crystal; space group; expt.; theory; energy of formation [eV/atom]
CeCrCoB6; Imm2; -; r2SCAN; -0.53
Li2FeP4O12; Pnma; -; HSE06; -2.29
MnTiTe₂; Pnma; -; r²SCAN+rVV10; -0.67
dicalcium silicide; P-62m; Ca2Si (Pnma): formation enthalpy = -168 kJ/mol, or -0.5804 eV/atom (powder, 298 K, Knudsen effusion mass spectrometry and microbalance); r²SCAN+rVV10; -0.51
Fe₂In₂Th₄AsPO₁₀; P4mm; -; r2SCAN; -2.81
TiMoMn₄; F-43m; -; r2SCAN; 0.03
chromous sulfide; P2₁/c; CrS (α): formation enthalpy = -155.65 kJ/mol (298 K); HSE06; -1.03
YNbCo; I4/mmm; -; r2SCAN; 0.07
α-Fe2O3; R-3c; formation enthalpy = -824.2 kJ/mol, or -1.708 eV/atom (α, 298 K); HSE06; -1.76
In2SbSe5; P-3m1; -; r²SCAN+rVV10; -0.45
Cu3SiTe; P213; -; r²SCAN+rVV10; 0.11
Pt₃Si; I4/mcm; Pt3Si (phase not stated): formation enthalpy = -211 kJ/mol, or -0.546 eV/atom (298 K); r2SCAN; -0.49
Mn₃Pd₇; C2/m; -; r2SCAN; -0.41
Li₆ZnV₃O₃H₆F₂₃; P3; -; HSE06; -2.50
CuPdCl4; P21/c; -; r²SCAN+rVV10; -0.73
Ca3LaAlAs4; Cc; -; r2SCAN; -1.35
FeIrSi; Pnma; -; r2SCAN; -0.44
MnAuSi2; Amm2; -; r2SCAN; 0.04
ZnSc₂S₄; Imma; -; r2SCAN; -1.82
ZrNb3Mn6Si2; P3m1; -; r2SCAN; -0.33
OsSe₆; P2₁; -; r²SCAN+rVV10; -0.06
Na₄CaSI₄; I4/mmm; -; r2SCAN; -1.59
Mg₉N₂Te₆; I-43m; -; r²SCAN+rVV10; -0.77
Li₃YMn₂Zr₂N₆; Cm; -; r2SCAN; -1.17